## MoLaN₃ (space group C2/c, monoclinic)
hybrid DFT (HSE06) results
volume per atom: 16.3 Å³ per atom

## Zn₂Mo₃N (space group P4₁32, cubic)
hybrid DFT (HSE06) results
volume per atom: 12.8 Å³ per atom

## CuPbAsO₄ (space group P1̄, triclinic)
HSEsol results
volume per atom: 15.4 Å³ per atom

## hafnium pentatelluride (space group Cmcm, orthorhombic)
DFT (r2SCAN) results
volume per atom: 35.4 Å³ per atom
measured: volume 32.95 Å³/atom (diffraction)

## Sr₂GeS₄ (space group P2₁/m, monoclinic)
DFT (r2SCAN) results
volume per atom: 25.4 Å³ per atom

## ZnCu₂SiSeS₃ (space group P1, triclinic)
DFT (r2SCAN) results
volume per atom: 18.7 Å³ per atom

## Al₂Zn₂S₅ (space group P2₁, monoclinic)
r2SCAN+rVV10 results
volume per atom: 20.4 Å³ per atom

## Pd₂Sr₃P₃ (space group P6̄2m, hexagonal)
DFT (r2SCAN) results
volume per atom: 24.4 Å³ per atom

## nitryl hexafluoroantimonate (space group Cmmm, orthorhombic)
rev-vdW-DF2 results
volume per atom: 14.1 Å³ per atom

## Pd₂BiLiO₄ (space group P4/nmm, tetragonal)
hybrid DFT (HSE06) results
volume per atom: 13.2 Å³ per atom
measured: volume 13.00 Å³/atom (diffraction)

## ordered CuAlTe₁.₅S₀.₅ (space group C2, monoclinic)
DFT (r2SCAN) results
volume per atom: 24.8 Å³ per atom

## Cr₂O₅P (space group C2/c, monoclinic)
r2SCAN+U results
volume per atom: 11.2 Å³ per atom

## Ga₂AgAsSe₂ (space group I4̄m2, tetragonal)
r2SCAN+rVV10 results
volume per atom: 23.9 Å³ per atom

## Zr2CoAl8 (space group P4/mmm)
DFT (r2SCAN) results
volume per atom: 16.4 Å³ per atom

## Sb₃Se₄ (space group R3̄m, rhombohedral)
optB86b-vdW results
volume per atom: 27.1 Å³ per atom

## cobalt(II) antimonate (space group P3̄1m, trigonal)
r2SCAN+U results
volume per atom: 11.6 Å³ per atom
measured: CoSb2O6 (P42/mnm): volume 11.14 Å³/atom (diffraction)

## BiAgOS (space group P4/nmm, tetragonal)
r2SCAN+rVV10 results
volume per atom: 17.6 Å³ per atom

## CuV (space group P2₁/m, monoclinic)
DFT (r2SCAN) results
volume per atom: 12.6 Å³ per atom

## barium borophosphate (space group P3₂21, trigonal)
PBE0 results
volume per atom: 12.9 Å³ per atom
measured: volume 12.75 Å³/atom (diffraction)

## Bi₂Sc₃Se (space group Fddd, orthorhombic)
DFT (r2SCAN) results
volume per atom: 24.8 Å³ per atom

## In₂NiY (space group Cmcm, orthorhombic)
r2SCAN+rVV10 results
volume per atom: 20.3 Å³ per atom
measured: volume 20.52 Å³/atom (diffraction)

## IrZr₃N (space group Cmcm, orthorhombic)
DFT (r2SCAN) results
volume per atom: 16.9 Å³ per atom

## CoPt3 (space group Pm-3m)
r2SCAN+rVV10 results
volume per atom: 14.3 Å³ per atom
measured: volume 14.06 Å³/atom (diffraction)

## CdAg₂SiTe₄ (space group I4̄, tetragonal)
r2SCAN+rVV10 results
volume per atom: 31.0 Å³ per atom

## Pd5AlI2 (space group I4/mmm)
r2SCAN+rVV10 results
volume per atom: 20.3 Å³ per atom
measured: volume 20.07 Å³/atom (diffraction)

## BeCd₃Te₄ (space group I4̄2m, tetragonal)
r2SCAN0 results
volume per atom: 31.1 Å³ per atom

## palmierite-type strontium orthovanadate
hybrid DFT (HSE06) results
volume per atom: 14.1 Å³ per atom
measured: volume 14.10 Å³/atom (diffraction)

## MoZr₃N₆ (space group Cmc2₁, orthorhombic)
DFT (r2SCAN) results
volume per atom: 12.4 Å³ per atom

## AgCu2SbTe4 (space group I-42m)
hybrid DFT (HSE06) results
volume per atom: 29.8 Å³ per atom

## strontium gallate (space group P6₃, hexagonal)
DFT (r2SCAN) results
volume per atom: 14.6 Å³ per atom
measured: SrGa2O4 (P21/c): volume 14.42 Å³/atom (diffraction)

## Sn₆S₅ (space group C2/m, monoclinic)
r2SCAN+rVV10 results
volume per atom: 24.4 Å³ per atom

## Pt2In3 (space group P-3m1)
r2SCAN+rVV10 results
volume per atom: 19.9 Å³ per atom